With mBJ, we obtain for KH2PO3Se (Cm) (remark: doubtful) a reciprocal of the direction-averaged inverse hole effective mass of 6.155 m0. With HSE06 hybrid DFT, we obtain for Nb6MnMg (Pm-3) (-1.6% uniaxial strain along [111]) a computed E_g of 0.0 eV. Calculations on Ti2Co4IrPt (P4/mmm) with optB86b-vdW (remark: doubtful: it includes the strain energy of another functional's geometry) yield a formation energy of -0.5 eV per atom. With PET-OMAD-S (machine-learned potential), we obtain for MgCdCu3Sn (P63mc) a C44 of 21.59 GPa, a Poisson's ratio ν_H in the Hill approximation of 0.355, an aggregate compressional wave velocity V_P of 4.158 km s⁻¹, a transverse elastic wave velocity in the polycrystal of 1.971 km s⁻¹ and a Debye temperature from elastic wave velocities of 262.8 K. Calculations on Al5GaN5As (P1) (-1.2% biaxial strain in the (001) plane) with r2SCAN meta-GGA yield a reciprocal of the direction-averaged inverse hole effective mass of 0.773 m0, a strain-induced change in total energy of 3.371 meV atom⁻¹ and a mean in-plane stress σ_∥ (positive = tensile) of -3.740 GPa. With HSE06 hybrid DFT, we obtain for LaAuO2 (Pnnm) a computed E_g of 3.4 eV. Calculations on In3BAs4 (Cm) with SevenNet-l3i5+D3(BJ) (machine-learned potential) yield a G_Hill of 16.61 GPa, a Hill Young's modulus E_H of 43.76 GPa, a Poisson's ratio ν_H in the Hill approximation of 0.318, a Vickers hardness (empirical model) of 2.508 GPa, an aggregate compressional wave velocity V_P of 3.309 km s⁻¹ and a transverse elastic wave velocity in the polycrystal of 1.711 km s⁻¹. Calculations on AgCd2GaSe4 (Cm) (+1% biaxial strain in the (010) plane) with r2SCAN meta-GGA (remark: doubtful: the gap is so narrow that the bands may be crossed or inverted) yield a computed E_g of 0.1 eV. In experiments on unstrained AgCd2GaSe4 (Pmn21), the band gap is 1.7 eV (293 K, optical absorption edge). With optPBE-vdW, we obtain for HfTaSi (P-62m) a formation energy of -0.5 eV per atom. With r2SCAN meta-GGA, we obtain for Ir3AgCu2 (P3m1) (-0.5% biaxial strain in the (10-10) plane) a lattice parameter c of 13.18 Å, a D_calc of 16.18 g/cc, a nearest-neighbor distance averaged over all atoms of 2.599 Å, a shortest bond length from Cu to its first coordination sphere of 2.491 Å, a distance from copper to the furthest atom in its first coordination sphere of 2.708 Å and a strain perpendicular to the (10-10) plane of 0.373 %. Calculations on KCuZnO2 (C2/m) with DFT (PBEsol) yield a formation energy of -1.0 eV per atom. Calculations on La2Au3Al4Ge (P-4m2) with r²SCAN-L (remark: doubtful: it includes the strain energy of another functional's geometry) yield a formation energy of -0.7 eV per atom. Calculations on CrPTe3 (C2/m) (+1% biaxial strain in the (001) plane) with rev-vdW-DF2 yield a computed E_g of 0.0 eV. With r2SCAN meta-GGA, we obtain for dizirconium carbide (Zr2C) (P-3m1) (on the lattice of Ti2C) a nearest-neighbor distance averaged over all atoms of 2.180 Å and a mean Zr-site bond distance (CN = 3) of 2.180 Å. With DFT-LDA, we obtain for NiTaF6 (P4/mmm) (P4/mmm order with 67% unlike pairs) a near-Fermi-level density of states (DOS, window half-width ≈ 0.4 eV) of 0.609 states/eV per atom, a DOS spin polarization near E_F of -52.21 % and a largest local spin magnetic moment μ_spin of 1.410 Bohr magnetons. Calculations on Sb2AsTe (R-3m) with PET-MAD-S 1.6 (machine-learned potential) yield an atomic volume of 28 Å3/atom.